First-principles data

## Ba₈Bi₄O₁₇ (P1)
GW (G₀W₀@r2SCAN) results
calculated direct band gap: 2.80 eV
Z factor at the valence band edge: 0.75
QP renormalization factor Z_CBM: 0.77
calculated band gap in the presence of spin-orbit coupling: 1.94 eV
calculated SOC-corrected minimum direct gap: 2.76 eV

## BiInSe₃ (R3m)
HSE results
calculated direct band gap: 1.27 eV
calculated band gap in the presence of spin-orbit coupling: 0.65 eV
calculated SOC-corrected minimum direct gap: 0.70 eV
lab value: BiInSe3 (alloy, R-3m): band gap = 0.85 eV (film, optical)

## Fr₂RbAmCl₆ (Fm3̄m)
r2SCAN+rVV10 results
calculated direct band gap: 0.74 eV
calculated band gap in the presence of spin-orbit coupling: 0.49 eV

## CaMnTi(PO₄)₃ (Cc)
HSE results
calculated direct band gap: 2.56 eV